[r²SCAN] Sr2UN3Cl (space group P63/mmc), temperature: 300: largest principal value of the r2SCAN BTE lattice thermal conductivity tensor at room temperature = 6.47 W/mK, isotope-pure κph at room temperature, averaged over directions (BTE, r2SCAN) = 5.02 W/mK, four-phonon contribution to the total scattering rate of heat-carrying phonons at room temperature (BTE, r2SCAN) = 9 %, Λ at κ_cum/κL = 0.5 (r2SCAN phonon BTE, 300 K) = 28.3 nm
[PBEsol] Ti4NiH5 (space group Imm2): crystal density = 4.85 g/cm^3, density of states at the Fermi level = 0.52 per eV per atom
[a fit to the RPA's screening (on r2SCAN's bands)] magnesite (magnesium carbonate) (space group R-3c): inverse screening length = 1.51 Å⁻¹
[r2SCAN+rVV10] rubidium hexafluorozirconate (space group P-3m1): cell volume per atom = 16.6 Å³/atom; vs expt.: volume 17.60 Å³/atom (diffraction)
[r2SCAN+rVV10] Na11Ni4Ga2Al (space group P-4m2): cell volume per atom = 27.4 Å³/atom
[r2SCAN+rVV10] cesium sulfide (space group Fm-3m): E_f = -1.26 eV/atom; vs expt.: Cs2S (Pnma): formation enthalpy -359.8 kJ/mol (298.15 K, National Bureau of Standards evaluated thermochemical table)
[PBEsol] PbNb2CF2 (space group P-3m1), wavelength: 633, thickness: 10: b* = 2, metric chroma (C*) = 5, fraction of incident solar radiation absorbed by a flat surface = 37 %, visible light transmittance of a 10 nm thick film = 43 %, width of the photon-energy range with indefinite permittivity = 1.04 eV
[optB86b-vdW] SiP4S4 (space group P-4): crystal density = 2.36 g/cm^3
[time-dependent LDA] LiHCl2 (space group Pmn2_1): TDDFT principal electron energy-loss peak position = 20.5 eV
[r2SCAN+rVV10] LiSrP (space group P63/mmc): dimensionless Fröhlich parameter α (electrons) = 1.37, Fröhlich polaron binding energy for electrons = 47.2 meV, Fröhlich αh = 1.24, binding energy of the large hole polaron = 42.5 meV, mode-averaged longitudinal polar-optical phonon energy = 34 meV, zero-frequency permittivity ε(0) used in polaron modelling = 19.4
[r2SCAN+D4] GaTeI (space group Pnnm): I EFG Vzz = 63.38 10²¹ V/m², EFG asymmetry parameter η at I = 0.08, highest ν_NQR(¹²⁷I) = 315.9 MHz
[HSE06 with spin-orbit coupling] ThAs2 (space group Pnma): bandgap calculated using HSE06 with SOC = 0.00 eV, E_inv (HSE06, negative for inverted bands) = 0.25 eV, topologically nontrivial band gap calculated with HSE06 = 0.00 eV
[r²SCAN] CsBiF6 (space group R-3): maximum phonon frequency ω_max at the Gamma point (no NAC) = 551 1/cm, dominant Raman peak position (120–400 cm⁻¹ window) = 229 1/cm, Raman efficiency of the most intense line between 120 and 400 cm⁻¹ = 49.7 10⁻⁹ per cm and steradian, combined scattering efficiency of all Raman peaks from 120 to 400 cm⁻¹ (longitudinal optical phonons omitted) = 79.4 10⁻⁹ per cm and steradian, integrated intensity of the strongest Raman peak between 120 and 400 cm⁻¹ relative to the whole spectrum = 17 %
[r2SCAN+rVV10] elpasolite K2NaInF6: net magnetization = 0.00 μ_B/atom
[r2SCAN+rVV10] Ca3Zn2Ga2 (space group C2/m): net magnetization = 0.00 μ_B/atom
[r²SCAN] Mg3Pd4Tl (space group Im-3m): width of the photon-energy range with indefinite permittivity = 0.00 eV, metric chroma (C*) = 14, L* = 80, redness (a*) = 9, b* = 10, lowest plasma energy ħω_p over all polarisations = 5.62 eV
[PBE] Na2PdAg3 (space group R-3m): net magnetization = 0.00 μ_B/atom
[r²SCAN] CsCuZrTe3 (space group Cmcm): crystal density = 5.62 g/cm^3, energy relative to competing phases = -28 meV/atom, cohesive energy = 3.82 eV/atom
[PBEsol] Co2Rh2CuB2 (space group Cmmm): resistivity of a square wire of width 8 nm at room temperature = 25.6 μΩ·cm
[r2SCAN+rVV10] spinel CdSc2Se4: electron DOS mass = 0.24 mₑ, lightest principal electron mass = 0.26 mₑ, maximum directional electron effective mass = 0.26 mₑ, interband spacing to the next-higher band at the electron band edge = 0.79 eV, hole density-of-states effective mass = 1.78 mₑ, mh* along the lightest direction = 0.71 mₑ
[r2SCAN+rVV10] cubic antiperovskite Sr3PN: net magnetization = 0.00 μ_B/atom
[r²SCAN] BaHgTiSe4 (space group Ama2): net magnetization = 0.00 μ_B/atom
[PBEsol] antiperovskite La3InN (space group Pm-3m): e-ph-limited resistivity at room temperature, minimised over current direction = 33.31 μΩ·cm, ratio of the largest to the smallest principal resistivity = 1.00, resistivity of a square wire of width 8 nm at room temperature = 48.7 μΩ·cm
[HSE06] MgSbO(BO3) (space group Pnma): computed lowest direct bandgap = 4.70 eV, computed Eg^SOC = 4.64 eV, crystal density = 3.97 g/cm^3, energy relative to competing phases = 69 meV/atom